Computed values

Formula	Symmetry	Case	Method	Remark	ΔHf [eV/atom]	measured
HfNbO4	P-4m2, #115	-	RPBE	-	-2.75	-
AlGaInP3	Cm, #8	-	GGA-PBE	-	-0.42	-
HfLa2O6Sr	P21/c, #14	-	r²SCAN	doubtful: it includes the strain energy of another functional's geometry	-3.68	-
LaLuNb2O8	C2, #5	-	MS2	doubtful: it includes the strain energy of another functional's geometry	-3.20	-
ordered MoS0.5Se1.5	P-3m1, #164	P-3m1 ordering, 20% unlike pairs	GGA-PBE	doubtful: it includes the strain energy of another functional's geometry	-0.71	-
HfIr2	Fd-3m, #227	-	optB88-vdW	-	-0.67	-
AgKO	F-43m, #216	-	SevenNet-0 (machine-learned potential)	-	-0.39	-
C2CrMoSe2	P2/m, #10	-	LDA	doubtful: it includes the strain energy of another functional's geometry	0.58	-
HfSiO4	F-43m	-	r²SCAN+D3(BJ)-ATM	-	-3.22	HfSiO4 (I41/amd): formation enthalpy = -2050 kJ/mol (powder, 298 K, drop solution calorimetry)
TaReSe4	P-6m2	-	PBE+D3(BJ)	-	-0.48	-
GeHfO6Si	P2, #3	-	rSCAN	doubtful: it includes the strain energy of another functional's geometry	-2.68	-
MnO7SbY2	Imma, #74	-	PBE+U	-	-2.96	-
ordered AgInSe0.5Te1.5	C2, #5	-	r²SCAN	doubtful: it includes the strain energy of another functional's geometry	-0.40	-
HfLi2Ta	Pmm2, #25	-	GGA-PBE	-	0.37	-
WC (tungsten carbide)	Cmcm, #63	-	LAK	doubtful: it includes the strain energy of another functional's geometry	0.47	WC (α, P-6m2): formation enthalpy = -9.67 kcal/mol (298.15 K)
Cd2Hg2O3S	P4/mmm, #123	-	MACE-MPA-0 (machine-learned potential)	-	-0.53	-
NbS2Se4Ti2	P3m1, #156	-	rev-vdW-DF2	-	-1.16	-
Ti2SiGe	C2/m	-	GGA-PBEsol	-	-0.58	-
GaIn10Sn	C2, #5	-	AM05	-	0.02	-
SnPbS2	Pmn21	-	SevenNet-0 (machine-learned potential)	doubtful: it includes the strain energy of another functional's geometry	-0.48	-
ordered InGa0.5Al0.5O3	R3, #146	-	MACE-MPA-0 (machine-learned potential)	-	-2.11	-
InB3N3As	Pmm2	-	r²SCAN+D3(BJ)	-	0.00	-
Cd3Zn3S5Te	P3m1	-	PET-OMat-S (machine-learned potential)	-	-0.63	-
ordered InSe0.25S0.75	P-3m1, #164	P-3m1 ordering, 17% unlike pairs	optB88-vdW	doubtful: it includes the strain energy of another functional's geometry	-0.58	-